First-principles data

- TiTaMo<sub>2</sub> [No. 225]: DFT-LDA volume per atom 15 Å³/atom
- Pb<sub>3</sub>S<sub>2</sub>Se [No. 15]: PET-OMat-S (machine-learned potential) volume per atom 28 Å³/atom
- Ti<sub>5</sub>Ru [No. 65]: GGA-PBEsol volume per atom 16 Å³/atom
- Hf2TiSnSe8 [C2/m]: optPBE-vdW volume per atom 26 Å³/atom
- Cs<sub>2</sub>Li<sub>2</sub>TiTe<sub>4</sub> [No. 21]: r²SCAN volume per atom 37 Å³/atom
- Ga<sub>5</sub>Al<sub>3</sub>Sb<sub>4</sub>As<sub>4</sub> [No. 38], +1.5% uniaxial strain parallel to [100]: PET-OMat-S (machine-learned potential) volume per atom 27 Å³/atom
- CuAsS [P-3m1]: GGA-PBEsol volume per atom 19 Å³/atom; vs observed: CuAsS (Pnma): volume = 19.35 Å³/atom (298 K, diffraction)
- InGaN2 [R3m], +1% biaxial strain in the (0001) plane: PET-OMAD-S (machine-learned potential) volume per atom 14 Å³/atom